Calculated properties

tetragonal Na₂Ti₂Sb₂O (space group I4/mmm) by PBE => volume 20.7 Å3/atom; vs experimental value: volume 20.40 Å³/atom (diffraction)